Calculated properties

We ran DFT-HSE06 on tin sesquioxide (space group P2₁/c) and found that its volume is 15 Å³/atom.
We ran DFT-r2SCAN on TaV3 (space group Fm-3m) and found that its volume is 15 Å³/atom.
When CsHgTl₄ (space group Pmma) is calculated with DFT-r2SCAN, the volume is 35 Å³/atom.
We ran DFT-r2SCAN on Zn₄BeS₅ (space group I4̄m2) and found that its volume is 18 Å³/atom.
We ran DFT-HSE06 on Zr3TiO8 (space group Fmm2) and found that its volume is 11 Å³/atom.
When Na₃AgS₂ (space group R3̄c) is calculated with DFT-HSE06, the volume is 23 Å³/atom. In the lab, Na3AgS2 (Ibam) shows a volume of 23.06 Å³/atom (diffraction).
When Sc₄Pt₃Ag (space group R3̄m) is calculated with DFT-r2SCAN, the volume is 18 Å³/atom.
We ran r²SCANh on chalcopyrite silver aluminum telluride and found that its volume is 31 Å³/atom. Experimentally, AgAlTe2 (I-42d) has a volume of 29.31 Å³/atom (diffraction).